DFT results

When Cd3Zn3S4Se2 [P3m1, No. 156] is calculated with GGA-PBEsol, the calculated energy gap is 1.10 eV. When wolframite-type InTaO4 is calculated with GGA-PBEsol, the calculated energy gap is 3.60 eV. When a (001) film of SiO2 (about 9 Å thick, with Se for the outermost O) is calculated with PBE0@PBE, the calculated energy gap is 4.33 eV. We ran r²SCAN on Mg2TiGeO6 [R3, No. 146] and found that its calculated energy gap is 3.64 eV. When ordered Hf0.5Zr0.5Se2 [C2/m, No. 12] is calculated with rSCAN, the calculated energy gap is 0.41 eV. We ran HSE06@PBE on double perovskite Cs2AgInF6 [Fm-3m, No. 225] and found that its calculated energy gap is 4.05 eV. When the AlB2N3 (100) surface [Imm2, No. 44] (4.1 Å thick) is calculated with HSEsol, the calculated energy gap is 2.44 eV. When Ca5CdO6 [P2/m] is calculated with HSE06@PBE, the calculated energy gap is 4.55 eV. We ran GGA-PBEsol on the (100) surface of LaSbTe [P4/nmm] (8.7 Å film) (remark: doubtful: the gap is so narrow that the bands may be crossed or inverted) and found that its calculated energy gap is 0.14 eV. We ran GGA-PBE on the ScAg2Al (110) surface [Fm-3m, No. 225] (4.6 Å thick) and found that its calculated energy gap is 0.00 eV. When the rocksalt PbS (001) surface (5.9 Å thick) is calculated with HSE06@PBE, the calculated energy gap is 2.11 eV. When bulk PbS (Fm-3m) is measured, the band gap is 0.4 eV (bulk). We ran r²SCAN on the (010) surface of In3Ga3Sb2As4 [Cm] (6.4 Å film) and found that its calculated energy gap is 0.29 eV. We ran GGA-PBEsol on an isolated sheet of ordered AlS0.5Se0.5 and found that its calculated energy gap is 2.00 eV. When InGaS2Te [Imm2] is calculated with HSE06, the calculated energy gap is 2.70 eV. We ran GGA-PBEsol on GaBSb2 [R3m, No. 160] and found that its calculated energy gap is 0.00 eV. When the (10-11) surface of PtTe [R-3m] (10.1 Å film) is calculated with GGA-PBE, the calculated energy gap is 0.00 eV. In the lab, bulk PtTe (R-3m) shows a band gap of 0 eV (a metal, no gap). We ran r²SCAN on ordered W0.5Mo0.5O3 [Amm2, No. 38] and found that its calculated energy gap is 1.65 eV. We ran LAK on AgO [I41/a] and found that its calculated energy gap is 0.23 eV. In experiments on AgO (monoclinic, P21/c), the band gap is 0.7 eV. We ran GGA-PBEsol on the RbGdSe2 (11-20) surface [R-3m, No. 166] (6.3 Å thick) and found that its calculated energy gap is 0.85 eV. We ran r²SCAN on K2TaNbO6 [R3m, No. 160] and found that its calculated energy gap is 2.68 eV. In the lab, KTa0.5Nb0.5O3 (alloy) shows a band gap of 3.6 eV. When the ordered In0.2Ga0.8P (010) surface [Cm, No. 8] (3.9 Å thick) is calculated with r²SCAN, the calculated energy gap is 2.16 eV. We ran PBE+D3 on the CaMg2Sb2 (10-11) surface [P-3m1, No. 164] (10.6 Å thick) and found that its calculated energy gap is 0.99 eV. We ran GGA-PBE on ordered PbS0.5Se0.5 [R-3m, No. 166] and found that its calculated energy gap is 0.46 eV. Measurements on PbS0.5Se0.5 (alloy, Fm-3m) find a band gap of 0.33 eV (300 K). When the (111) surface of CuAu3 [Pm-3m] (4.6 Å film) is calculated with GGA-PBE, the calculated energy gap is 0.00 eV. In experiments on bulk CuAu3 (ordered L1_2, Pm-3m), the band gap is 0 eV (metallic, no gap).